{"formula": "Sn4PtSe10", "sg": "P-3m1", "case": "+3% uniaxial strain along [11-20]", "xc": "r2SCAN+rVV10", "unit cell dimension a [Å]": 3.816, "c [Å]": 29.81, "D_calc [g/cm^3]": 6.334, "⟨d_NN⟩ [Å]": 2.662, "shortest Pt–neighbor distance in the first coordination shell [Å]": 2.527, "longest Pt bond length in the first coordination shell [Å]": 2.554}
{"formula": "Cd₂TiSnO₆", "sg": "R3, No. 146", "xc": "r2SCAN", "unit cell dimension a [Å]": 5.387, "c [Å]": 14.96, "D_calc [g/cm^3]": 6.458, "⟨d_NN⟩ [Å]": 2.029, "shortest O–neighbor distance in the first coordination shell [Å]": 1.919, "longest O bond length in the first coordination shell [Å]": 2.402}
{"formula": "SrSi₂", "sg": "P4₁32, No. 213", "xc": "PBEsol", "unit cell dimension a [Å]": 6.496, "D_calc [g/cm^3]": 3.484, "⟨d_NN⟩ [Å]": 2.664, "measured": "a = 6.515 Å (diffraction), density 3.45 g/cm³ (cubic, about 1.5 wt% Ca impurity, X-ray density)"}
{"formula": "FeCo₃", "sg": "C2/m, No. 12", "xc": "PBE", "unit cell dimension a [Å]": 8.310, "unit-cell parameter b [Å]": 2.513, "c [Å]": 4.325, "D_calc [g/cm^3]": 8.692, "⟨d_NN⟩ [Å]": 2.478, "lattice angle β of the conventional cell [°]": 100.2}
{"formula": "3R-WS₂", "sg": "R3m, No. 160", "case": "at 1 GPa", "xc": "PBE+D3(BJ)", "unit cell dimension a [Å]": 3.149, "c [Å]": 17.86, "D_calc [g/cm^3]": 8.056, "⟨d_NN⟩ [Å]": 2.404, "shortest W–neighbor distance in the first coordination shell [Å]": 2.404, "longest W bond length in the first coordination shell [Å]": 2.405, "measured": "WS2 (3R, R3m) at ambient pressure: density 7.73 g/cm³; WS2 (R3m) at ambient pressure: a = 3.158, c = 18.49 Å (diffraction)"}
{"formula": "MgCdTe2", "sg": "P3m1", "case": "-1.5% uniaxial strain along [11-20]", "xc": "LDA", "unit cell dimension a [Å]": 4.536, "c [Å]": 7.418, "D_calc [g/cm^3]": 4.980, "⟨d_NN⟩ [Å]": 2.763, "shortest Cd–neighbor distance in the first coordination shell [Å]": 2.777, "longest Cd bond length in the first coordination shell [Å]": 2.783}
{"formula": "Cu3Au-type MnNi₃", "xc": "PBEsol", "unit cell dimension a [Å]": 3.504, "D_calc [g/cm^3]": 8.913, "⟨d_NN⟩ [Å]": 2.478, "measured": "a = 3.593 Å (L1_2)"}
{"formula": "NbRu2Al", "sg": "Fm-3m", "xc": "PBEsol", "unit cell dimension a [Å]": 6.123, "D_calc [g/cm^3]": 9.316, "⟨d_NN⟩ [Å]": 2.652, "measured": "a = 6.15 Å (295 K, powder X-ray diffraction)"}
{"formula": "InGa₅P₃As₃", "sg": "Pm, No. 6", "case": "-3% uniaxial strain along [100]", "xc": "PBEsol", "unit cell dimension a [Å]": 6.678, "unit-cell parameter b [Å]": 4.016, "c [Å]": 9.783, "D_calc [g/cm^3]": 4.944, "⟨d_NN⟩ [Å]": 2.377, "shortest Ga–neighbor distance in the first coordination shell [Å]": 2.308}
{"formula": "In₃Al₂P₃As₂", "sg": "Cm, No. 8", "xc": "PBEsol", "unit cell dimension a [Å]": 13.59, "unit-cell parameter b [Å]": 4.088, "c [Å]": 10.04, "D_calc [g/cm^3]": 4.394, "⟨d_NN⟩ [Å]": 2.443, "lattice angle β of the conventional cell [°]": 119.7}
{"formula": "CdZn₃O₄", "sg": "P3m1, No. 156", "xc": "PBEsol", "unit cell dimension a [Å]": 3.291, "c [Å]": 10.87, "D_calc [g/cm^3]": 6.065, "⟨d_NN⟩ [Å]": 1.984}
{"formula": "Cu₂AlGaS₄", "sg": "I4̄, No. 82", "case": "-2% biaxial strain in the (001) plane", "xc": "PBE", "unit cell dimension a [Å]": 5.247, "c [Å]": 10.84, "D_calc [g/cm^3]": 3.919, "⟨d_NN⟩ [Å]": 2.288, "shortest Ga–neighbor distance in the first coordination shell [Å]": 2.311, "longest Ga bond length in the first coordination shell [Å]": 2.311}